We ran DFT (PBEsol) on ZrNbVN3 in Imm2 and found that its density of states within about 0.2 eV of the Fermi level is 0.535 states/eV per atom, its spin polarisation near the Fermi level is 19.75 % and its largest spin moment on one atom is 0.710 μB. We ran HSE03 on Ba2Ag4InSn3 in P-4m2, tetragonal and found that its volume is 27.1 Å³/atom. We ran r2SCAN meta-GGA on CsLi2I3 in P-4m2 and found that its shear modulus (Hill average) is 6.98 GPa, its Young's modulus (Hill average) is 18.03 GPa, its elastic constant C11 is 25.04 GPa, its elastic constant C12 is 6.83 GPa and its elastic constant C13 is 11.42 GPa. We ran r2SCAN meta-GGA on PtNi4Al5 in P4/m, tetragonal (-2% biaxial strain in the (001) plane) and found that its volume is 12.2 Å³/atom. When Ag2Li2TiS4 in I-42m, tetragonal is calculated with PBE0, the computed band gap is 3.65 eV. We ran SevenNet-l3i5 (machine-learned potential) on wolframite-type magnesium molybdate and found that its volume is 11.4 Å³/atom. When MgMoO4 (C2/m) is measured, the volume is 13.23 Å³/atom (293 K, diffraction). We ran r2SCAN meta-GGA on Bi2GeO5 in Cmc2_1, orthorhombic (-2% biaxial strain in the (100) plane) and found that its energy relative to the unstrained cell is 4.784 meV/atom and its mean in-plane stress, positive in tension is -2.399 GPa. When Ti2N2S in Cmc21 (+2% uniaxial strain along [001]) is calculated with evGW0@PBEsol, the computed smallest direct gap is 3.190 eV. We ran DFT-LDA on V2MnPd9 in P4/mmm, tetragonal (on the lattice of Nb2MnPd9) and found that its magnetic moment is 0.47 μB/atom. We ran HSE06 hybrid DFT on Ir2SbAsS2 in P21 (+4.5% shear strain between [100] and [010]) and found that its electron effective mass is 0.47 m_e. We ran DFT (PBEsol) on Y3O2 in R-3m, rhombohedral (on the lattice of Y3N2) and found that its bulk modulus is 83 GPa. When PtAg3 in Pm-3m, cubic (+3.6% shear strain between [001] and [110]) is calculated with HSE06 hybrid DFT, the density of states within about 0.2 eV of the Fermi level is 0.240 states/eV per atom and the mean Fermi velocity is 11.57 10⁵ m/s. We ran DFT (PBEsol) on CdPt4PdSb in P4/mmm, tetragonal and found that its density of states within about 0.2 eV of the Fermi level is 0.387 states/eV per atom. We ran r2SCAN meta-GGA on magnesium metaborate in I4/m, tetragonal and found that its shear modulus (Hill average) is 64.43 GPa, its Young's modulus (Hill average) is 146.3 GPa, its elastic constant C11 is 153.2 GPa, its elastic constant C12 is -41.31 GPa and its elastic constant C13 is 11.72 GPa. When GaSiO3 in P-31m, trigonal is calculated with LAK, the volume is 11.7 Å³/atom. We ran DFT (PBEsol) on VGaSe2 in R-3m and found that its formation energy is -0.47 eV/atom. We ran rev-vdW-DF2 on Y6Cu4AgAu in I4/mmm, tetragonal (remark: doubtful: it includes the strain energy of another functional's geometry) and found that its formation energy is -0.40 eV/atom. When Cs5AuO2Te in P4/mmm, tetragonal (-0.75% uniaxial strain along [001]) is calculated with DFT-LDA, the computed band gap is 1.01 eV. We ran r²SCAN+D3(BJ) on Al5H9 in I4mm, tetragonal and found that its onset of strong absorption (10 per μm) is 3.177 eV, its reflectance at 589 nm is 13.38 %, its refractive index at 589 nm is 2.154, its extinction coefficient at 589 nm is 0.000, its refractive index at 193 nm is 1.881 and its extinction coefficient at 193 nm is 1.120. We ran HSE06+D3(BJ) on C6H5N3OS in P2_1, monoclinic (at 2 GPa) and found that its computed band gap is 3.44 eV. We ran DFT (PBEsol) on Ba2TlVO6 in R-3 and found that its volume is 13.8 Å³/atom. We ran HSE06 hybrid DFT on K4NiO4 in C2/m (spins ferromagnetic) and found that its computed band gap is 1.41 eV. When Mg4SnSe5 in R-3m, rhombohedral is calculated with DFT (PBEsol), the computed smallest direct gap is 1.288 eV. We ran AK13 on BaSrScSbO6 in R3 and found that its computed band gap is 4.14 eV. When Pd7Li3 in C2/m, monoclinic is calculated with OFR2 (remark: doubtful: it includes the strain energy of another functional's geometry), the formation energy is -0.25 eV/atom. We ran DFT-LDA on PuSi3 in Pm-3m (remark: not the ground state) and found that its volume is 15.5 Å³/atom. When RhSn2 in Fm-3m, cubic is calculated with HSE12s, the volume is 20.9 Å³/atom. In the lab, RhSn2 (I4/mcm) shows a volume of 19.37 Å³/atom (diffraction). We ran r2SCAN meta-GGA on indium antimonate in Cmcm, orthorhombic and found that its volume is 14.5 Å³/atom. When TiFeGa in I4mm, tetragonal is calculated with DFT (PBEsol), the formation energy is -0.39 eV/atom. We ran HSE06+D3 on C6H16O14 in P-1 (at 2 GPa) and found that its lattice constant a is 6.007 Å, its lattice constant b is 6.732 Å, its lattice constant c is 7.100 Å, its density is 2.112 g/cm³, its mean distance to the nearest neighbour is 1.050 Å and its shortest distance from H to its first shell of neighbours is 0.972 Å. When V3Ta5 in P4/mmm, tetragonal (-1% biaxial strain in the (001) plane) is calculated with DFT (PBEsol), the density of states within about 0.2 eV of the Fermi level is 1.551 states/eV per atom and the mean in-plane stress, positive in tension is -3.023 GPa. We ran r2SCAN meta-GGA on WCo4Au4 in Cm, monoclinic (remark: doubtful) and found that its formation energy is 0.28 eV/atom.